Computed values

With optB86b-vdW, we obtain for rock-salt lutetium bismuthide(0 0 1) surface [Fm-3m] (9.2 Å thick layer) an electronic DOS in a window of about ±0.2 eV centered on the Fermi energy of 0.152 states/eV per atom.
With PBE+D3(BJ), we obtain for a 2D sheet of Bi2InS6Sb [Cm] (2 layers thick) (remark: doubtful) an E_vac − E_CBM of 5.22 eV.
With r2SCAN, we obtain for C2MoTa(11-20) surface [P-6m2] (7.4 Å thick layer) a ⟨dNN⟩ of 2.110 angstrom, an extent of the slab's atomic coordinates along the surface normal of 5.791 angstrom and a shortest interatomic distance of 2.000 angstrom.
Calculations on BNbO4(1 1 0) surface [I4_1/amd] (4.4 Å thick layer) with PBE yield a theoretical lowest direct band-gap energy E_dir of 2.634 eV.
With r2SCAN, we obtain for Cu [Fm-3m] an electronic DOS in a window of about ±0.4 eV centered on the Fermi energy of 0.321 states/eV per atom.
Calculations on RuFeCoSi [F-43m] with LDA (remark: without LO-TO splitting) yield an ω_max(Γ) of 322 cm^-1.
With PBE, we obtain for Ti substituting for Sc in ScS [R-3m] (under +3% of biaxial strain in the (111) plane, 12.5% Ti) an electronic DOS in a window of about ±0.4 eV centered on the Fermi energy of 0.548 states/eV per atom.
With PBE0@PBE, we obtain for W substituting for Al in alpha-Al2O3 [R-3c] (1 in 16) (remark: doubtful) a theoretical largest spacing between adjacent energy levels near the Fermi level of 4.073 eV. When undoped Al2O3 (α, R-3c) is measured, the band gap is 8.8 eV (300 K).
Calculations on a neutral Sn-on-Ge antisite (site 6 of 6) in SnSi5Ge6 [P3m1] (36-atom cell) with PBE yield an average displacement of first-nearest-neighbor atoms away from the defect site of 0.129 angstrom and a largest displacement magnitude among host-lattice atoms of 0.134 angstrom.
With PBE, we obtain for C2MoSi [P6_3mc] a bulk modulus of 211 GPa.
With RPBE, we obtain for CsCl-type CaCd(1 1 0) surface (10.7 Å thick layer) (remark: doubtful) an electronic DOS in a window of about ±0.2 eV centered on the Fermi energy of 0.751 states/eV per atom.
With PBE, we obtain for the (0001) surface of TaGe2 [P6222] (6.8 Å film) a vacuum work function of 4.33 eV.
With PBE0@PBE, we obtain for a neutral Cl interstitial in Li6ZnCl8 [Fm-3m] (30-atom cell) a theoretical ε(lowest unoccupied) − ε(highest occupied) of 2.361 eV, a net spin magnetisation per cell of 1 μ_B and a maximum site-projected spin moment of 0.259 μ_B.
Calculations on Zr at the Sc position in B1 scandium nitride (substitution level 1/16) with PBE yield an electronic DOS in a window of about ±0.4 eV centered on the Fermi energy of 0.070 states/eV per atom.
With PBEsol, we obtain for LiPTe4Zn [I-4] a cell parameter a of 6.507 angstrom, a lattice parameter c of 9.958 angstrom, a volumetric mass density of 4.834 g/cc, a ⟨dNN⟩ of 2.527 angstrom and an average distance between Te and its 3 nearest neighbours of 2.606 angstrom.
Calculations on Lu2PbPd2(1 0 0) surface [P4/mbm] (11.5 Å thick layer) with PBEsol yield a vacuum work function of 3.32 eV.
Calculations on a neutral Si interstitial in Si3Ge7 [R3m] (40-atom cell, Si-rich) with SevenNet-0 (machine-learned potential) yield a formation enthalpy of 2.10 eV.
Calculations on the (110) surface of SnSeS [Imma] (5.3 Å film) with r2SCAN yield an E_vac − E_CBM of 4.67 eV.
With PBEsol, we obtain for BCa3N3(1 1 0) surface [P4/mmm] (10.0 Å thick layer) an E_vac − E_CBM of 2.06 eV.
With SevenNet-l3i5 (machine-learned potential), we obtain for AlGa3Hf8 [P422] a polycrystalline shear wave velocity of 1.831 km s⁻¹ and a Debye temperature derived from elastic moduli of 226.2 K.
With PBE, we obtain for Cd2HgSeTe2(0 1 0) surface [Imm2] (4.6 Å thick layer) a surface energy per unit area of 0.13 J m⁻².
With SevenNet-0 (machine-learned potential), we obtain for ilmenite cobalt titanate a volume of 10.6 Å^3/atom. Experimentally, it has a volume of 10.27 Å³/atom (diffraction).
Calculations on a neutral H interstitial in GaAl5As6 [P3m1] (36-atom cell) with PBEsol yield a largest displacement magnitude among host-lattice atoms of 0.269 angstrom.
Calculations on Co2GeNiSi [P-6m2] with PBE yield an E_f of -0.26 eV/atom.
Calculations on Sr2TiSnO6 [I4/m] with PBE (remark: doubtful: it includes the strain energy of another functional's geometry) yield an E_f of -2.60 eV/atom.
Calculations on Al5As3P2 [Imm2] with PBE+D4 yield a hole effective mass (harmonic mean over directions) of 0.288 m_e.
With PBEsol, we obtain for the (010) surface of GaAlB2N4 [Cm] (4.2 Å film) a ⟨dNN⟩ of 1.573 angstrom, an extent of the slab's atomic coordinates along the surface normal of 3.081 angstrom and a shortest interatomic distance of 1.443 angstrom.
Calculations on a neutral Mo antisite on the W site in MoO6W [P4mm] (32-atom supercell) with LDA yield a theoretical ε(lowest unoccupied) − ε(highest occupied) of 0.027 eV.
With PBEsol, we obtain for AsCdClMg(11-20) surface [P3m1] (4.4 Å thick layer) an E_vac − E_CBM of 4.11 eV.
Calculations on a sheet of PbO [Pmn21] (2 layers) with vdW-DF2 yield an E_vac − E_CBM of 2.63 eV.
With WC, we obtain for neutral interstitial N in titanium nitride [I4/mmm] (biaxially strained by -1% in the (001) plane, cell of 32 atoms) an electronic DOS in a window of about ±0.4 eV centered on the Fermi energy of 0.364 states/eV per atom.
With PBE0@PBE, we obtain for CuPt-ordered AlInP2(11-20) surface [R3m] (6.0 Å thick layer) a theoretical bandgap of 1.88 eV. Experiment gives In0.5Al0.5P (zincblende random alloy, F-43m) a smallest direct gap of 2.6 eV (film, low-temperature optical absorption).